DFT results

Crystal  Symmetry  Case  Method  Remark  Result  experimental value
double perovskite Cs2NaMoCl6  No. 225  -  PBE  -  maximum magnetic moment on an individual atom 2.00 μ_B; μ0M 0.00 T; magnetic energy difference ΔE = E_other − EFM (lowest-energy other order) -5 meV per magnetic atom  -
NaMnSe2  P3m1  -  r²SCAN+rVV10  -  total magnetic moment per atom 1.0 Bohr magnetons per atom  -
Ti3Fe4Ge  No. 141  -  PBE  -  enthalpy of formation -0.4 eV atom⁻¹  -
Be3AlC2  No. 194  -  PBEsol  -  total magnetic moment per atom 0.0 Bohr magnetons per atom  -
La2MnAl  No. 225  -  r2SCAN  -  volume 28 Å³ per atom  -
Ca4OCl6  No. 146  -  PBE  -  enthalpy of formation -2.5 eV atom⁻¹  -
Ca2YNbO6  R-3  -  r²SCANh  -  volume 14 Å³ per atom  -
Mn9O8Cl2  No. 1  -  r2SCAN  -  maximum magnetic moment on an individual atom 4.04 μ_B; μ0M 0.22 T; magnetic energy difference ΔE = E_other − EFM (lowest-energy other order) -204 meV per magnetic atom  -
Ni3Al3Si4  No. 229  -  r2SCAN  -  enthalpy of formation -0.3 eV atom⁻¹  -
Ta2VC2  No. 63  -  r2SCAN  -  density 12.56 g/cm3; E_coh 7.68 eV atom⁻¹; Fermi-level density of states 0.407 per eV per atom  -
HfTi2N2  No. 71  -  r2SCAN  -  enthalpy of formation -1.7 eV atom⁻¹  -
Fe5Sb4  No. 194  -  r2SCAN  -  maximum magnetic moment on an individual atom 2.83 μ_B; μ0M 0.93 T; modulus of the electron spin polarization P(EF) 30 %; magnetic energy difference ΔE = E_other − EFM (lowest-energy other order) 5 meV per magnetic atom  -
Cs2K2OI2  No. 139  -  r²SCAN+rVV10  -  enthalpy of formation -1.6 eV atom⁻¹  -
LuCuIn  P-62m  element: H  r2SCAN  -  average binding energy of inserted H 0.62 eV  -
CaAl2ThO6  No. 155  -  r2SCAN  -  enthalpy of formation -3.6 eV atom⁻¹  -
(103) YCu2Ga2 surface  No. 139  -  r2SCAN  -  surface energy per unit area 1.2 J m-2  -
FeB2O4  No. 148  -  r²SCAN+U  -  density 3.89 g/cm3; decomposition energy (negative if stable) 93 meV per atom  -
Ba2Mn2As2O  No. 12  -  r2SCAN  -  density 5.65 g/cm3; decomposition energy (negative if stable) -21 meV per atom; E_coh 4.25 eV atom⁻¹  -
Rb2NaMoF6  No. 225  -  r2SCAN  -  enthalpy of formation -2.9 eV atom⁻¹  -
TlTaCl6  No. 164  -  PBE  -  volume 51 Å³ per atom  -
PdSeS  No. 12  -  r²SCAN+rVV10  -  density 6.23 g/cm3; decomposition energy (negative if stable) 42 meV per atom; E_coh 3.70 eV atom⁻¹; Fermi-level density of states 0.09 per eV per atom  -
Rb2KFeF5  No. 113  -  r²SCAN+U  -  maximum magnetic moment on an individual atom 3.45 μ_B; μ0M 0.00 T; magnetic energy difference ΔE = E_other − EFM (lowest-energy other order) -27 meV per magnetic atom  -
Ni3TeO6  P-31c  -  r²SCAN+U  the magnetic order is undecided  maximum magnetic moment on an individual atom 1.72 μ_B; μ0M 0.00 T; magnetic energy difference ΔE = E_other − EFM (lowest-energy other order) -4.6 meV per magnetic atom  Ni3TeO6 (R3): ordered moment = 2.03 μB (for Ni, neutron powder diffraction)
ordered Na0.375Li0.625F  No. 22  -  r2SCAN  -  total magnetic moment per atom 0.0 Bohr magnetons per atom  -